DFT results

In2AlGaTe4 (I-42m) by WC -> mean atomic volume 29.9 Å3/atom
AlBN2 (R3m) by r2SCAN -> mean atomic volume 8.2 Å3/atom
SbSO (I4/mmm) by AM05 -> mean atomic volume 17.5 Å3/atom
rhombohedral BiAlO3 (R3c), +0.8% biaxial strain in the (11-20) plane by PBEsol -> strain energy E_s 1.166 meV/atom, mean in-plane stress (negative in compression) 2.089 GPa
Cu2YGaS4 (I-4) by PBEsol -> lowest zone-center optical phonon frequency (negative if imaginary) 59.42 cm^-1, one-third of the trace of the high-frequency dielectric tensor 8.215, n_∞ (orientational average) 2.866
HfS2 (R-3m) by rVV10 (remark: without LO-TO splitting) -> top zone-centre optical mode 321 cm^-1; vs experiment: HfS2 (1T, P-3m1): highest zone-centre phonon 337.4 cm⁻¹ (single crystal, 300 K, Raman scattering)
Mg4ZrAg (P4/mmm) by PBEsol (remark: doubtful) -> phonon-limited in-plane resistivity ρ_ab at 300 K 10.94 uOhm cm, e-ph resistivity at 300 K (I ∥ c) 37.02 uOhm cm, electron-phonon coupling parameter 0.255, electron mean free path λ (300 K) 11.20 nm
La3ZnIn2 (P4/mmm) by PBEsol -> formation energy from the elements -0.44 eV per atom
ordered GaSe0.75S0.25 (P6_3mc), +1.2% biaxial strain in the (0001) plane by HSE06+D3(BJ) -> computed minimum direct band gap 1.662 eV, strain energy E_s 2.686 meV/atom, mean in-plane stress (negative in compression) 1.533 GPa
Cs2AcLaSe2S2 (P2/m) by HSE06 -> mean separation ⟨d⟩ between sulfur and its 3 closest neighbors 2.980 Å, mean separation ⟨d⟩ between selenium and its 3 closest neighbors 3.080 Å
Cs2KYCl6 (Fm-3m) by RS-DDH -> computed band gap 8.36 eV
wurtzite-stannite CdCu2SiS4, on the lattice of MnCu2SiS4 by HSE06 -> average distance from each atom to its closest neighbor 2.217 Å, average of the 4 shortest interatomic distances from the Cd site 2.526 Å
Rh2AlSi2 (P-3m1), on the lattice of Ni2AlSi2 by HSE06 -> electronic density of states near the Fermi level (within about 0.2 eV) 0.160 states/eV per atom
GeSi2 (Imma), -0.5% uniaxial strain along [010] by HSE06 -> computed minimum direct band gap 1.558 eV
SnSi2Ge3 (I-4m2) by r2SCAN -> mean atomic volume 23.5 Å3/atom
CdZn2S2Se (I-4m2), at 2 GPa by PBEsol (remark: without LO-TO splitting) -> top zone-centre optical mode 318 cm^-1
alpha-KrF2 (I4/mmm), at 4 GPa by r2SCAN+rVV10 -> mean atomic volume 15.1 Å3/atom
ZrAuMg4 (P6/mmm) by PET-OMAD-S (machine-learned potential) -> mean atomic volume 19.5 Å3/atom
TaSi2 (Cmcm) by PET-OMAD-S (machine-learned potential) (remark: doubtful: it relaxed to a cell whose proportions differ from the given one's by over 8%) -> lowest zone-center optical phonon frequency (negative if imaginary) 81.17 cm^-1
ordered Hg0.8Cd0.2Se0.4Te0.6 (Imm2), +0.5% biaxial strain in the (010) plane by HSE06 -> mean atomic volume 33.0 Å3/atom
NiAs-type PtSn (P63/mmc), +0.75% biaxial strain in the (0001) plane by SG4 -> mean atomic volume 20.2 Å3/atom; vs experiment: unstrained PtSn (P63/mmc): volume 19.78 Å³/atom (diffraction)
AsSeCl (P3m1), at 1 GPa by HSE06+D3 -> computed band gap 1.69 eV
LiTlMoF6 (P312) by PBEsol -> C13 19.65 GPa, C33 38.74 GPa, C44 12.25 GPa, max. atomic spin moment m_s 1.237 μ_B, Poisson's ratio (Voigt–Reuss–Hill average) 0.370, longitudinal wave velocity of the polycrystalline aggregate 2.851 km/s
MoP2 (Cmc21), +2% biaxial strain in the (100) plane by r2SCAN -> mean atomic volume 15.2 Å3/atom